- Mg6GaSb (Pmm2, No. 25): r2SCAN unit-cell parameter a 5.053 Å, lattice constant b 6.207 Å, unit cell dimension c 5.505 Å
- Cs2O (Pnnm, No. 58): PBEsol+D3(BJ) theoretical electronic band gap 1.0 eV; vs lab value: Cs2O (R-3m): optical gap 1.65 eV (an indirect edge, at 4.2 K, by optical absorption)
- NaSbSeTe (R3m, No. 160), neutral antimony-on-sodium antisite, supercell of 28 atoms: PBEsol average nearest-neighbor outward relaxation at the defect site -0.129 Å, maximum host-atom displacement 0.174 Å
- ScMnSi (P-62m), As substituting for Si (next to 3 Mn and 6 Sc), 16.7% As: PBEsol unit-cell parameter a 6.449 Å, unit cell dimension c 3.783 Å, average distance from the impurity site to the 9 nearest atoms 2.673 Å, per-atom volume change ΔV/V0 0.242 %